Computed values

Crystal  Symmetry  System  measured  Functional  Theoretical band gap [eV]
LaPtIn  P-62m  (10-10) surface, 6.6 Å film  bulk LaPtIn (P-62m): band gap 0 eV (a metal, no gap)  PBEsol  0.00
MnP-type PdGe  Pnma  (010) surface, 7.1 Å film  -  optB88-vdW  0.00
C$_{3}$Hf$_{2}$Zr(10$\bar{1}$0)  P$\bar{3}$m1  t$_{film}$ = 8.6 Å  -  optB88-vdW  0.00
InAl2GaO6  R3  -  -  PBE  3.26